Pb2SnTiO6 (space group Pmm2); DFT (PBEsol) (remark: without LO-TO splitting); highest Γ-point phonon frequency 715 cm^-1
yttrium monoaluminate (space group R-3c); AM05 (remark: doubtful: it includes the strain energy of another functional's geometry); relative energy vs. the Pm-3m polymorph -103.9 meV atom⁻¹
OsIrSe4 (space group P2/m), pressure: 1 GPa; optB88-vdW; computed band-gap energy 0.00 eV
NaIO2H2 (space group Cmcm); SevenNet-0 (machine-learned potential) (remark: doubtful: it relaxed to a cell whose proportions differ from the given one's by over 8%; without LO-TO splitting); highest Γ-point phonon frequency 1638 cm^-1
PbZnSeTe (space group Fmmm); DFT (PBEsol); density of electronic states g(E) within roughly 0.2 eV on either side of the Fermi level 0.334 states/eV per atom
AlB2N3 (space group R32); rVV10; average volume per atom 10.9 Å³/atom
In2GaAlS6 (space group R3); HSE06@PBE; computed direct band gap 2.142 eV
BaMg2Al2 (space group Cm); DFT (PBEsol); average volume per atom 26.9 Å³/atom
lead(II) zirconate (space group Amm2), pressure: 6 GPa; HSE06 hybrid DFT; computed band-gap energy 3.64 eV
hexagonal close-packed lutecium; DFT (PBEsol); density of electronic states g(E) within roughly 0.2 eV on either side of the Fermi level 1.734 states/eV per atom; ⟨vF⟩ 2.902 10⁵ m/s
alpha-PbO2-type SnO2 (space group Pbcn); DFT (PBE); CBM effective mass 0.16 m₀; vs measured: SnO2 (P42/mnm): electron mass = 0.3 m_e (density-of-states)
Pt3Cd7 (space group Im-3m); DFT (PBEsol); density of electronic states g(E) within roughly 0.4 eV on either side of the Fermi level 0.387 states/eV per atom
Sr2NbZrO6 (space group P4/mmm), pressure: 15 GPa; AM05; computed band-gap energy 0.00 eV
Ge2SbAuTe5 (space group P3m1), -2% isotropic strain within the (0001) plane; DFT (PBE); average volume per atom 27.7 Å³/atom
zinc germanium dinitride (space group R3m), [11-20], [1-100] shear strain component = +2.25%; SevenNet-l3i5 (machine-learned potential); E_strained − E_unstrained 1.476 meV atom⁻¹; τ 1.765 GPa
TaGa3 (space group I4/mmm); DFT (PBE); average volume per atom 16.1 Å³/atom; vs measured: volume = 16.05 Å³/atom (diffraction)
SrZrRu6Si4 (space group P6/mmm), pressure: 8 GPa; MACE-MPA-0 (machine-learned potential); average volume per atom 15.6 Å³/atom
ReSSe (space group Imm2); PBE+D3(BJ); enthalpy of formation -0.29 eV per atom
MgSnN2 (space group P3m1), -3% biaxial strain in the (0001) plane; MACE-MPA-0+D3(BJ) (machine-learned potential); E_strained − E_unstrained 21.27 meV atom⁻¹; avg. in-plane stress (+ = tension) -8.423 GPa
GeSnSe4, 2D sheet; WC; electron affinity 5.56 eV
2H-tungsten(IV) sulfide (space group P6_3/mmc), +3% isotropic strain within the (0001) plane; optB88-vdW; lowest optical phonon frequency at Γ (imaginary shown as negative) 21.91 cm^-1
AuLi7O4 (space group R-3m), at 4 GPa; DFT (PBE); computed band-gap energy 2.73 eV
Fe4Co3Pd (space group P4/mmm); EAM (force field) (remark: doubtful: it relaxed to a cell whose proportions differ from the given one's by over 8%; without LO-TO splitting); highest Γ-point phonon frequency 312 cm^-1
lead(II) titanate (space group Pm-3m), with the lattice vectors of PbHfO3; DFT-LDA (remark: doubtful); directionally averaged hole effective mass (harmonic mean) 0.479 m₀